Formula	Symmetry	Case	Functional	Remark	Result	observed
GaAl2AsSb2	P3m1	(11-20) surface, 6.4 Å film	HSE06@PBE	-	theoretical smallest direct gap 0.867 eV	-
FeCo2Ni	P4/mmm	(110) surface, 6.9 Å film	GGA-PBEsol	-	magnetic moment 1.74 μB/atom	-
Pd1 Pt3 Si4	Pm	neutral Pt vacancy defect (site 1 of 3), 32-atom supercell	WC	-	density of states within about 0.4 eV of the Fermi level 0.256 states/eV per atom	-
Bi2 Se1	P-3m1	P atom occupying a Se lattice site (6-fold site), 1 of 12 replaced	DFT-LDA	-	density of states within about 0.4 eV of the Fermi level 0.587 states/eV per atom	-
Ba2 Cl1 F2 I1	P4mm	-	HSEsol	-	theoretical band gap 5.42 eV	-
theta-TaN	P-6m2	(11-20) surface, 8.8 Å film	GGA-PBEsol	-	work function 4.49 eV	TaN (phase not stated): work function = 4.3 eV (film, approximate, gate metal)
Pb1 Sb2 Te4	R-3m	two-dimensional structure, 1 ML	r2SCAN+rVV10	doubtful: it includes the strain energy of another functional's geometry	formation energy -0.18 eV/atom	-
Se6 Sn2 Ti1	P-3m1	-	PBE+D3(BJ)	-	formation energy -0.58 eV/atom	-
Nb1 O8 V3	Cmmm	neutral O vacancy defect (site 2 of 3), 24-atom cell, chemical potentials of the pure elements	GGA-PBEsol	-	formation energy 4.82 eV	-
Mo3 Pt1 Se3 Te5	Pm	-	rVV10	-	volume 25.0 Å³/atom	-
L12 VPt3(111)	-	4.5 Å thick layer	GGA-PBE	doubtful	work function 5.44 eV	-
beta-silicon nitride(0001)	P6_3/m	7.3 Å thick layer	HSE	-	theoretical smallest direct gap 3.177 eV	bulk Si3N4 (Fd-3m): band gap = 5.05 eV
Al3 As1 P2	P3m1	Ti atom occupying an Al lattice site (next to 4 P), 1 of 12 replaced	GGA-PBE	doubtful: it includes the strain energy of another functional's geometry	substitution energy 0.89 eV	-
aluminum nitride	F-43m	-	GGA-PBE	-	mean electronic relative permittivity 4.618; long-wavelength refractive index (mean over directions) 2.149; birefringence (extraordinary less ordinary index) 0.000	electronic permittivity = 4.2 (zinc blende); AlN (P63mc): refractive index = 2.1 (infrared)
C2 Si1 Zr1	R3m	neutral Si vacancy defect, 28-atom cell, chemical potentials of the pure elements	DFT-LDA	doubtful: it includes the strain energy of another functional's geometry	formation energy 6.97 eV	-
B1 lithium hydride(110)	-	14.1 Å thick layer	GGA-PBE	-	theoretical smallest direct gap 3.051 eV	-